{"compound": "PdAg₂Br₆", "space_group": "P3̄1m", "method": "WC", "bulk modulus B_0 [GPa]": 54}
{"compound": "La₄Sb₂S₃", "space_group": "P3̄m1", "method": "optB88-vdW", "Hill-averaged shear modulus G_H [GPa]": 10.57, "VRH-averaged elastic modulus E [GPa]": 28.78, "elastic constant C11 [GPa]": 82.32, "elastic constant C12 [GPa]": 30.21, "elastic constant C13 [GPa]": 20.11}
{"compound": "Sr₂ZnCd₃Ge₂Si₂", "space_group": "C2", "method": "LDA", "remark": "doubtful: it includes the strain energy of another functional's geometry", "formation enthalpy [eV/atom]": -0.3}
{"compound": "HgI", "space_group": "I4/mmm", "method": "rVV10", "remark": "doubtful", "a [Å]": 4.558, "experiment": "a = 4.897, c = 11.649 Å (single crystal, 150 K, single-crystal X-ray diffraction)"}
{"compound": "TiNb2Ru", "space_group": "F-43m", "system": "at 9 GPa", "method": "N12", "remark": "without LO-TO splitting", "highest Γ-point phonon frequency [cm^-1]": 276}
{"compound": "InGaAl4P2As4", "space_group": "Cm", "system": "+3% biaxial strain in the (100) plane", "method": "PET-MAD-S 1.6+D3(BJ) (machine-learned potential)", "total energy per atom referenced to zero strain [meV per atom]": 18.98, "half-trace of the in-plane stress tensor (compression negative) [GPa]": 4.333}
{"compound": "CuIn₃Sb₂Te₂", "space_group": "P4̄m2", "method": "HSE06", "calculated min. direct gap [eV]": 0.541}
{"compound": "ScNbO4", "space_group": "C2/m", "method": "r2SCAN", "m_e* [mₑ]": 1.03}
{"compound": "PbSi₂Ge₂", "space_group": "Cm", "method": "PET-MAD-S 1.6 (machine-learned potential)", "formation enthalpy [eV/atom]": 0.2}
{"compound": "Ag₄O₃", "space_group": "I4₁/amd", "method": "N12", "electronic DOS in a window of about ±0.4 eV centered on the Fermi energy [states/eV per atom]": 0.430}
{"compound": "MoP₂", "space_group": "Cmc2₁", "system": "uniaxially strained by -1% along [100]", "method": "PET-OMat-S (machine-learned potential)", "volume [A^3/atom]": 15}
{"compound": "AgNaSn₂I₆", "space_group": "R3", "method": "PBEsol", "elastic constant C13 [GPa]": 19.26, "elastic constant C33 [GPa]": 31.32, "elastic constant C44 [GPa]": 8.01, "Poisson's ratio (Hill)": 0.376, "polycrystalline longitudinal sound velocity [km/s]": 2.361, "polycrystalline shear wave velocity [km/s]": 1.053}
{"compound": "VGaF₆", "space_group": "R3̄", "method": "SCAN+rVV10", "calculated energy gap [eV]": 1.4}
{"compound": "RbPdH₃", "space_group": "P6₃/mmc", "method": "MACE-MPA-0 (machine-learned potential)", "volume [A^3/atom]": 16}
{"compound": "LiPtAl₂", "space_group": "Fm3̄m", "method": "PBEsol", "remark": "without LO-TO splitting", "highest Γ-point phonon frequency [cm^-1]": 431}
{"compound": "HfNb₃CN₃", "space_group": "Pm3̄m", "method": "PET-OMAD-S (machine-learned potential)", "bulk modulus B_0 [GPa]": 279}